formula & space group & theory & remark & result & experimental value \\
\hline
rhombohedral Zr$_{2}$MgCaN$_{4}$ & R$\bar{3}$m & r2SCAN meta-GGA & - & density 5.09 g/cm³; energy above competing phases 13 meV/atom; cohesive energy 5.97 eV/atom & - \\
WC-type molybdenum mononitride & - & the learned potential PET-MAD, at its own relaxed structure and not DFT's & - & volume in a learned potential, at its own relaxed structure 10.10 Å³ per atom; formation energy in a learned potential, at its own relaxed structures -0.406 eV per atom; energy above rivals in a learned potential, at its own relaxed structures 122 meV per atom & MoN (P63mc): volume = 10.01 Å³/atom (diffraction); MoN (phase not stated): formation enthalpy = -70 kJ/mol \\
orthorhombic BiFr$_{5}$H$_{2}$ & Cmmm & r2SCAN+rVV10 & - & net magnetic moment 0.00 μB per atom & - \\
VFeAu & P4/nmm & DFT (PBEsol) & the magnetic order is undecided & net magnetic moment 0.23 μB per atom & - \\
HfWN3 & Pnma & DFT (PBEsol) & - & bulk modulus 300 GPa & - \\
Tb13Cr3Ge2Te12 & P4mm & r2SCAN meta-GGA & - & volume 27.2 Å³ per atom & - \\
CsPbBi & P212121 & r2SCAN meta-GGA & - & formation energy -0.38 eV per atom & - \\
monoclinic ZnFe$_{6}$ & C2/m & r2SCAN meta-GGA & - & net magnetic moment 2.21 μB per atom & - \\